First-principles data

| compound | symmetry | system | method | remark | result | experiment |
|---|---|---|---|---|---|---|
| Hf4Ti3C3N4 | I4mm, tetragonal | - | PET-OMat-S (machine-learned potential) | - | C44 149.7 GPa | - |
| Ba3ZrTi2O9 | P4mm, tetragonal | (001) biaxial strain, ε = +2.25% | rigid-ion Morse (force field) | doubtful | strain energy per atom 11.72 meV/atom; mean in-plane stress σ∥ (positive = tensile) 5.901 GPa | - |
| Nb4C3Si MAX phase | - | - | DFT (r2SCAN) | doubtful | DOS within ~0.4 eV of EF 0.383 states/eV per atom | - |
| SnGeO4 | Pmn2_1, orthorhombic | (010) biaxial strain, ε = +2% | vdW-DF-cx | - | mean atomic volume 11.3 Å^3/atom | - |
| dicesium tin hexaiodide double perovskite | - | - | DFT (LDA) | without LO-TO splitting | highest-frequency Γ mode without LO–TO splitting 165 cm-1 | - |
| LaAlInN3 | P3m1 | - | PET-MAD-S 1.6 (machine-learned potential) | - | mean atomic volume 12.8 Å^3/atom | - |
| MnSe2O6 | P21/c | +3% uniaxial strain along [001] | DFT (r2SCAN) | - | maximum first-shell Se–neighbour separation r_max 1.740 Å; average lateral strain -0.988 % | - |
| In6AlP5As2 | I4mm, tetragonal | - | PET-OMAD-S (machine-learned potential) | - | C44 18.07 GPa; ν_VRH 0.311; polycrystalline longitudinal sound velocity 4.206 km/s; shear sound speed (polycrystalline) 2.201 km/s; elastic Debye temperature θD 266.4 K | - |
| zinc blende cadmium(II) telluride | - | shear strain of +4.5% between the [110] and [001] directions | DFT-PBEsol | without LO-TO splitting | highest-frequency Γ mode without LO–TO splitting 143 cm-1 | unstrained CdTe (F-43m): highest zone-centre phonon 141 cm⁻¹ (Raman scattering) |
| Hf2GeSiO8 | Cmmm, orthorhombic | - | DFT-PBE | doubtful: it includes the strain energy of another functional's geometry | formation enthalpy -2.65 eV atom⁻¹ | - |
| Pb2ZnSe3 | I4/mmm, tetragonal | - | MACE-MPA-0 (machine-learned potential) | - | wavenumber of the lowest-lying optical phonon at the Brillouin zone centre (negative if imaginary) -111.5 cm-1 | - |
| TiAl4 | R-3m | on the lattice of CoAl4 | DFT-PBE | - | mean distance to the closest neighbouring atom 2.684 Å; average nearest-neighbor distance at the 6-coordinate Ti site 2.701 Å | - |